DFT results

formula	symmetry	method	result	expt.
Li6BBiN2	P1	HSE06 hybrid DFT	computed bandgap energy 2.00 eV	-
NaNbV2O8	C2/m	r2SCAN+rVV10	bulk modulus B 44 GPa	-
MgCaGe	Pnma, no. 62	HSE06 hybrid DFT	heat of formation -0.61 eV/atom	-
RbTaO3	Pm-3m	DFT (PBE)	V/N 13.4 Å³ per atom	RbTaO3 (C2/m): volume = 16.53 Å³/atom (diffraction)